First-principles data

tetragonal RbCo₂Se₂ (space group I4/mmm); MS-PBEl (remark: doubtful: it relaxed to a cell whose proportions differ from the given one's by over 8%); electronic density of states near the Fermi level (within about 0.2 eV): 0.380 states/eV per atom; spin polarization P close to the Fermi level: -4.32 %; highest spin moment of any atom: 2.156 μ_B; vs measured: ordered moment = 0.59 μB (single crystal, for Co, SQUID-VSM magnetisation)
C3H9ISn (space group P21/m), at 3 GPa; r2SCAN+D3(BJ); a: 6.112 Å; b-axis lattice constant: 7.557 Å; c-axis length: 6.497 Å; calculated density: 3.218 g cm⁻³; average nearest-neighbor distance: 1.283 Å; minimum distance from I to its nearest neighbors: 2.831 Å
orthorhombic In₂W₃O₁₂, +1.5% biaxial strain in the (001) plane; HSE; a: 13.80 Å; b-axis lattice constant: 9.864 Å; c-axis length: 9.698 Å; calculated density: 4.896 g cm⁻³; average nearest-neighbor distance: 1.808 Å; minimum distance from O to its nearest neighbors: 1.762 Å; vs measured: In2W3O12 (Pbcn): a = 13.382, b = 9.614, c = 9.713 Å (diffraction, on the paper's own axes)
BaHfS3 (space group R-3); HSE; E_onset (α = 10 μm⁻¹): 3.724 eV; reflectance R at λ = 589 nm: 17.87 %; refractive index at 589 nm: 2.465; optical extinction coefficient at a wavelength of 589 nm: 0.000; refractive index at 193 nm: 2.546; optical extinction coefficient at a wavelength of 193 nm: 1.131
trigonal GaSbSe₂Te (space group P3m1); r2SCAN+D3(BJ); volume: 25.9 Å^3/atom
tetragonal Ti₆VCrMn₈ (space group I4/mmm); GGA-PBEsol; calculated energy gap: 0.00 eV
hexagonal SrAgPb (space group P6̄2m); HSE12s; calculated energy gap: 0.00 eV
trigonal IrAg₂CuAl₄ (space group P3m1); PET-OMat-S (machine-learned potential); E_f: -0.28 eV per atom